| crystal | space group | theory | volume [Å³ per atom] | measured |
|---|---|---|---|---|
| YPd2Ge2 | I4/mmm | r²SCAN | 18.2 | - |
| InGaP2 | Cm | PET-OMat-S+D3(BJ) (machine-learned potential) | 22.7 | - |
| tetragonal Cu₂MnSiS₄ | I4̄2m, No. 121 | HSE06 | 18.8 | - |
| rhombohedral Sc₄RuZnGa₂ | R3̄m, No. 166 | PET-OMat-S (machine-learned potential) | 18.2 | - |
| Li2UF8 | I4/mmm | HSE06 | 12.6 | - |
| hexagonal Sc₂Co₃Si | P6₃/mmc, No. 194 | MACE-MPA-0 (machine-learned potential) | 13.5 | volume = 13.96 Å³/atom (diffraction) |
| rhombohedral ScAgTe₂ | R3m, No. 160 | HSE06 | 29.3 | - |
| RuPdGeSi | Pmn21 | r²SCAN | 14.6 | - |
| V2Ni13 | P-1 | MEAM (force field) | 11.6 | - |
| orthorhombic HfTi₂Ru₂NiGa₂Al | Amm2, No. 38 | AM05 | 14.8 | - |
| HgZn2SSe2 | Cm | PET-MAD-S 1.6 (machine-learned potential) | 23.6 | - |
| monoclinic Cd₃Zn₃Se₅Te | Cm, No. 8 | PBEsol | 26.1 | - |
| CdGa2HfO6 | P-3m1 | r²SCAN | 11.7 | - |
| monoclinic Nb₅V | C2/m, No. 12 | r²SCAN | 17.3 | - |
| SrAl2Ge2O8 | P-3 | PBEsol | 14.8 | - |
| α-tungsten monoboride | I4₁/amd, No. 141 | PET-MAD-S 1.6 (machine-learned potential) | 10.3 | volume = 10.27 Å³/atom (diffraction) |